Simulation summary

| Crystal | Symmetry | System | Method | Remark | Theoretical minimum vertical band gap [eV] | lab value |
|---|---|---|---|---|---|---|
| orthorhombic Ga$_{2}$SiO$_{5}$ | Pnnm | (010) plane strained biaxially by -0.5% | HSE06@PBE | - | 5.027 | - |
| AgAsS2 | R-3 | -1% biaxial strain in the (0001) plane | PBE+D4 | - | 1.200 | unstrained AgAsS2 (phase not stated): smallest direct gap 2.14 eV (293 K, photoconductivity spectral maximum) |
| pretulite (scandium orthophosphate) | - | (001) plane strained biaxially by +1% | rSCAN | - | 5.352 | - |
| tetragonal KAg$_{2}$PS$_{4}$ | I-42m | pressurized to 6 GPa | DFT-PBEsol | - | 0.987 | - |
| CaCO3 | Pnma | +1.6% biaxial strain in the (001) plane | DFT (LDA) | - | 4.737 | - |
| monoclinic GeSi$_{2}$ | Cm | (001) plane strained biaxially by +0.75% | HSE06@PBE | - | 1.145 | - |
| stannous oxide | - | two-dimensional crystal, biaxial in-plane strain ε = +2.4% | DFT-r2SCAN | - | 3.385 | - |
| Ti$_{2}$S$_{3}$Se | - | two-dimensional crystal, -1% uniaxial strain along the shortest lattice vector | revPBE | - | 0.311 | - |
| BiAsSeTe$_{2}$ | - | two-dimensional crystal, same cell size and shape as BiInSeTe$_{2}$ | HSE03 | - | 1.125 | - |
| GeBi3SbS7 | P3m1 | - | DFT-PBE | - | 0.555 | - |
| Cd2SSe | Cm | - | HSEsol | - | 1.599 | - |
| monoclinic Pb$_{2}$TeS | Cm | - | rev-vdW-DF2 | - | 0.793 | - |
| HfZrO4 | Pc | +2% biaxial strain in the (010) plane | DFT-PBEsol | - | 4.011 | - |
| CsCl-type TlI | Pm-3m | - | DFT-PBEsol | - | 1.755 | TlI (Cmcm): band gap 2.87 eV (single crystal, 2 K, polarised reflectance) |
| h-scandium mononitride | P6$_{3}$/mmc | - | DFT-r2SCAN | - | 1.553 | ScN (rock-salt, Fm-3m): smallest direct gap 2.1 eV |
| trigonal Ga$_{6}$Al$_{2}$TeSe$_{7}$ | P3m1 | (10-10) plane strained biaxially by +1% | HSE06@PBE | - | 1.227 | - |
| rhombohedral KBe$_{2}$BO$_{3}$F$_{2}$ | R32 | pressurized to 20 GPa | GW (G0W0 from PBE) | - | 12.11 | KBe2BO3F2 (R32) at ambient pressure: optical gap 9.7 eV (7 K, lowest) |
| hexagonal MoSeTe | P-6m2 | (0001) plane strained biaxially by -1% | PBE0@PBE | - | 2.032 | - |
| rhombohedral calcium gallium hafnium oxide CaGa$_{2}$HfO$_{6}$ | R-3 | pressurized to 3 GPa | HSE06@PBE | - | 5.639 | - |
| tetragonal Pb$_{5}$S$_{3}$Te$_{2}$ | I4/mmm | (110) plane strained biaxially by +1.5% | rev-vdW-DF2 | - | 0.220 | - |
| trigonal WMoS$_{2}$Te$_{2}$ | P3m1 | +6.75% shear deformation between [1-100] and [11-20] | optB88-vdW | doubtful: the gap is so narrow that the bands may be crossed or inverted | 1.168 | - |
| trigonal Cd$_{3}$Hg$_{3}$S$_{5}$Se | P3m1 | (0001) plane strained biaxially by -1% | revPBE | doubtful: the gap is so narrow that the bands may be crossed or inverted | 0.098 | - |
| Al2PAs | R3m | +0.75% biaxial strain in the (11-20) plane | HSE06@PBE | - | 2.934 | - |
| monoclinic GeSi$_{3}$O$_{8}$ | P2/m | - | GW (G0W0 from PBE) | - | 6.554 | - |
| CdO | P42/mnm | - | DFT-HSE06 | - | 1.128 | CdO (rock salt, Fm-3m): smallest direct gap 2.3 eV |
| monoclinic indium gallium phosphide In$_{2}$GaP$_{3}$ | Cm | (001) biaxial strain, ε$_{∥}$ = -1.5%, ε$_{⊥}$ = 0 | PBE0@PBE | - | 2.449 | - |
| orthorhombic lead hafnium titanium oxide Pb$_{2}$HfTiO$_{6}$ | Pmm2 | - | DFT-HSE06 | - | 3.630 | - |
| orthorhombic aluminum oxide | Pna2$_{1}$ | - | HSE06@PBE | - | 6.698 | Al2O3 (hR10, R-3c): band gap 8.7 eV (ceramic, >99% purity) |
| Ge3TiO8 | C2/m | on the lattice of Ge3SiO8 | TPSS | - | 2.295 | - |
| ZrGeSiO6 | P2 | - | HSE06@PBE | - | 6.353 | - |
| K2SrC2O6 | R-3m | - | DFT-HSE06 | - | 5.711 | - |
| MgCd3Zn4O8 | Pm | - | B3LYP | - | 2.207 | - |